First-principles data

formula	symmetry	case	method	remark	result	experimental value
Mg2PtPd3	Cmmm	+2.25% biaxial strain in the (001) plane, other dimensions held	r²SCAN	-	mean distance to the nearest neighbour 2.749 Å; shortest distance from Pd to its first shell of neighbours 2.706 Å; longest distance from Pd to its first shell of neighbours 2.944 Å	-
Sr4Pb3O10	I4/mmm	on the lattice of Sr4Sn3O10	TPSS	-	calculated smallest direct gap 1.452 eV	-
Co6Zn3Al2Ga	Cmmm	in the Ir6Zn3Al2Ga lattice	GAM	-	density of states within about 0.4 eV of the Fermi level 1.435 states/eV per atom	-
Sr2NiPdSe4	C2/m	-	PET-OMat-S (machine-learned potential)	without LO-TO splitting	highest zone-center phonon frequency 274 cm-1	-
L10 FePd	P4/mmm	spins parallel	LDA (VWN)	-	net magnetic moment 1.60 μB/atom	FePd (disordered fcc, Fm-3m): saturation moment per atom 1.5 μB (298 K, atomically disordered)
Al6Se5S	P3m1	+3% biaxial strain in the (0001) plane	HSE06+D3	-	calculated smallest direct gap 2.428 eV; hole mass (harmonic mean over directions) 0.557 m_e; energy relative to the unstrained cell 15.58 meV/atom; mean in-plane stress, positive in tension 3.319 GPa	-
HfFe4Pd	F-43m	-	LAK	-	density of states within about 0.2 eV of the Fermi level 0.725 states/eV per atom; spin polarisation near the Fermi level -66.87 %; largest spin moment on one atom 2.695 μB	-
V3In	P4/mmm	-	rev-vdW-DF2	-	bulk modulus 143 GPa	-
BClBrI	P2_1/m	under biaxial strain of +1% in the (010) plane, other dimensions fixed	GW (G0W0 from HSE06)	-	calculated band gap 6.66 eV	-
ordered BCl1.5I1.5	P-6	at 0.5 GPa	PBEsol+D3(BJ)	-	calculated smallest direct gap 2.814 eV	-
MgTaRuIr	F-43m	-	MACE-MPA-0 (machine-learned potential)	-	volume 15.4 Å³/atom	-
Rb2K2ZnP2	R-3m	uniaxial strain ε = +3.6% along [1-100]	LDA	-	calculated smallest direct gap 0.725 eV	-
Hf3AuN	Pm-3m	-	r2SCAN+D3(BJ)-ATM	-	formation energy -1.02 eV/atom	-
ZnSeO4	I4_1/a	uniaxial strain ε = -0.75% along [100]	LDA	-	calculated smallest direct gap 2.400 eV	-
scheelite-type CaMoO4	-	-	BLYP	-	calculated band gap 3.46 eV	band gap 4.76 eV (single crystal, optical absorption edge)
NbPdSi	Pnma	uniaxial strain ε = -1% along [100]	r2SCAN+D3(BJ)+SOC	-	density of states within about 0.4 eV of the Fermi level 0.528 states/eV per atom; energy relative to the unstrained cell 0.933 meV/atom; uniaxial stress, positive in tension -2.041 GPa	-
BaMg2Ge2	I4/mmm	-	LDA+U+SOC	-	density of states within about 0.2 eV of the Fermi level 0.362 states/eV per atom	-
W4Mo3	R-3m	-	r2SCAN-L	-	calculated band gap 0.00 eV	-
V2Al5Fe	Cmmm	-	PBEsol	-	density 4.316 g/cm³; mean distance to the nearest neighbour 2.625 Å; lattice constant a 5.306 Å; lattice constant b 7.992 Å; lattice constant c 5.310 Å; mean distance from the Al site to its 12 nearest neighbours 2.714 Å	-
Si6C5Sn	P3m1	at 0.5 GPa	rev-vdW-DF2	-	volume 12.9 Å³/atom	-
InAl5As5Sb	Cm	-	HSE06	-	volume 24.7 Å³/atom	-
Fe2P-type Pd2Ge	-	-	HSE06	-	calculated band gap 0.00 eV	-
RuNiAl2	P4/mmm	-	HSE06	without LO-TO splitting	highest zone-center phonon frequency 408 cm-1	-
Cu12Zn3Sn	P4/mmm	at 4 GPa	PBEsol	-	volume 12.0 Å³/atom	-
NiIn4	Im-3m	-	r²SCAN	-	bulk modulus 68 GPa	-
Li2CuCl3	I4/mmm	-	SCAN	-	volume 16.6 Å³/atom	-
BaLuMn2O6	P4/mmm	-	LDA+U+SOC	-	net magnetic moment 0.66 μB/atom	-
CaLa3Pd2Si2	P1	-	PBEsol	-	density of states within about 0.4 eV of the Fermi level 0.807 states/eV per atom	-
Pb2AlNbO6	Fm-3m	-	LDA	-	hole mass (harmonic mean over directions) 0.433 m_e	-
HfO2	Pa-3	-	MS2	-	onset of strong absorption (10 per μm) 5.038 eV; reflectance at 589 nm 15.77 %; refractive index at 589 nm 2.317; extinction coefficient at 589 nm 0.000; refractive index at 193 nm 2.139; extinction coefficient at 193 nm 1.767	HfO2 (phase not stated): refractive index 1.95 (infrared)
Cd6SSe2Te3	Pmm2	-	N12	-	transverse speed of sound in a polycrystal 1.674 km/s; elastic Debye temperature 178.6 K	-
W4GeC	P2/c	-	r2SCAN-L	doubtful: it includes the strain energy of another functional's geometry	formation energy 0.43 eV/atom	-